First-principles data

With a hydrogen-like model (on r²SCAN+rVV10's band mass), we obtain for a Ga-on-Cd substitution (GaCd) in Cd$_3$Te$_2$S (P3m1) (remark: a hydrogen-like estimate) a donor energy level below the bottom of the conduction band of 0.02 eV and an ionization energy of the deepest defect level, measured from the nearer band edge of 0.02 eV. With r2SCAN meta-GGA, we obtain for the (20$\bar{2}$1) surface plane of YAlTeO$_6$ (P312) (remark: may be polar) a surface energy γ of 1.61 J/m^2. With r²SCAN+rVV10, we obtain for LaTl2Bi2 (Cmcm) an E$_{form}$ of the lowest-energy stoichiometric antisite pair of 0.85 eV. Calculations on Y10RhAl3 (P63/mmc) with r2SCAN meta-GGA yield a V/N of 27.6 Å³ per atom. With r2SCAN meta-GGA, we obtain for TaCu$_2$ (P6$_3$/mmc) a ρ of 12.65 g/cm^3, an energy above the convex hull of competing phases of 75 meV/atom, a cohesive energy of 5.18 eV per atom and a DOS at the Fermi level of 0.60 per eV per atom. With r²SCAN+rVV10, we obtain for the (001) surface of VSCl (Pmmn) a surface energy γ of 0.14 J/m^2. Calculations on La$_2$TeI$_2$ (R$\bar{3}$m) with r²SCAN+rVV10 yield a G of 9 GPa and a Young's modulus E of 25 GPa. With an optimally tuned hybrid with spin-orbit coupling, we obtain for orthorhombic MgGeN$_2$ a computed electronic band gap of 4.68 eV. Experiment gives MgGeN2 (Pna21) a band gap of 4.28 eV (film, optical transmittance). With r2SCAN meta-GGA, we obtain for Ho$_2$Ir$_2$Zn (Immm) a formation energy from the elements of -0.91 eV per atom. With r²SCAN+D4, we obtain for GeTe (Cmcm) a V/N of 31.2 Å³ per atom. In experiments on GeTe (Fm-3m), the volume is 27.16 Å³/atom (diffraction). With r²SCAN+rVV10, we obtain for the (110) surface plane of L21 Ni$_2$HfGa (non-spin-polarized) a surface energy γ of 2.07 J/m^2. With r2SCAN meta-GGA, we obtain for LaP$_3$O$_9$ (C222$_1$) a net spin moment of 0.00 μB/atom. Calculations on the (0001) surface of As3Te4 (R-3m) with DFT-LDA yield a vacuum work function of 4.51 eV. Calculations on Fe$_2$Co$_3$Ge (P$\bar{3}$m1) with r2SCAN meta-GGA yield a ρ of 8.64 g/cm^3, an energy above the convex hull of competing phases of 2 meV/atom, a cohesive energy of 4.77 eV per atom and a DOS at the Fermi level of 0.20 per eV per atom. With r2SCAN meta-GGA, we obtain for HoNiGe$_2$ (Cmcm) a G of 44 GPa and a Young's modulus E of 117 GPa. Calculations on the (110) surface plane of RuCuGa$_2$ (Cmme) with the study of adsorption in HSE06+D4 (starting from r²SCAN's structures) yield an E$_{ads}$(H) from HSE06+D4 of -0.64 eV, an E$_{ads}$(N) from HSE06+D4 of 0.24 eV and a difference in adsorption energies ΔE$_{ads}$(H) − ΔE$_{ads}$(N) from D4-corrected HSE06 of -0.89 eV. Calculations on Ca$_5$MnO$_6$ (C2/m) with r²SCANh yield a computed electronic band gap of 3.96 eV. Calculations on Zr$_6$N$_5$ (C2/m) with DFT (PBEsol) yield a G of 128 GPa and a Young's modulus E of 325 GPa. With r2SCAN meta-GGA, we obtain for C15 CaPt2 (Fd-3m) a V/N of 18.6 Å³ per atom. With r2SCAN meta-GGA, we obtain for the (10$\bar{1}$0) surface plane of Zr$_5$Sn$_3$P (P6$_3$/mcm) a vacuum work function of 4.32 eV. Calculations on Sc$_2$Ti$_2$O$_7$ (C2/m) with r²SCANh yield a net spin moment of 0.00 μB/atom. Calculations on Sc2Rh3In (P-3m1) with r2SCAN meta-GGA yield a formation energy from the elements of -0.97 eV per atom. Calculations on Nb$_4$W$_2$Mo$_3$ (I4/mmm) with r2SCAN meta-GGA yield a net spin moment of 0.00 μB/atom. Calculations on a neutral Ca-site vacancy (VCa) in CaRh$_2$B$_2$ (Fddd) with r2SCAN meta-GGA yield a change in net magnetic moment per vacancy of 0.00 μ_B. With r²SCAN+rVV10, we obtain for In$_5$As$_3$Se$_3$ (Pmm2) a ρ of 5.38 g/cm^3, an energy above the convex hull of competing phases of 14 meV/atom and a cohesive energy of 3.25 eV per atom. Calculations on TaXe$_{15}$N$_{16}$H$_{16}$O$_{48}$F$_{32}$ (Cm) with r²SCAN+D4 yield a formation energy from the elements of -0.65 eV per atom. Calculations on Nb$_{25}$S$_{48}$ (Cm) with r2SCAN meta-GGA (remark: the magnetic order is undecided) yield a net spin moment of 0.00 μB/atom. Calculations on a N-on-O substitution (NO) in Ba$_3$Y$_2$O$_6$ (I4/mmm) with the study of a defect (r²SCAN, along one configuration coordinate) yield a Huang–Rhys parameter S of the defect center of 27.4 and a room-temperature linewidth of the acceptor emission band of 0.571 eV. Calculations on Li$_{13}$Ni$_9$O$_{22}$ (P$\bar{1}$) with r2SCAN meta-GGA yield a ρ of 4.53 g/cm^3, an energy above the convex hull of competing phases of 16 meV/atom, a cohesive energy of 4.44 eV per atom and a DOS at the Fermi level of 0.12 per eV per atom. Calculations on stannite Cu$_2$HgGeTe$_4$ with r²SCAN+rVV10, with faces that a learned potential relaxed and DFT didn't yield a formation energy of a 5 nm nanoparticle from MLIP-relaxed slabs (no DFT relaxation) of -0.018 eV per atom. Calculations on SrNdCuS3 (Pnma) with r2SCAN meta-GGA yield an incompressibility of 56 GPa. With r²SCAN+rVV10, we obtain for ZrCuSn (Pnma) an average energy of a set of vacancies of 1.18 eV.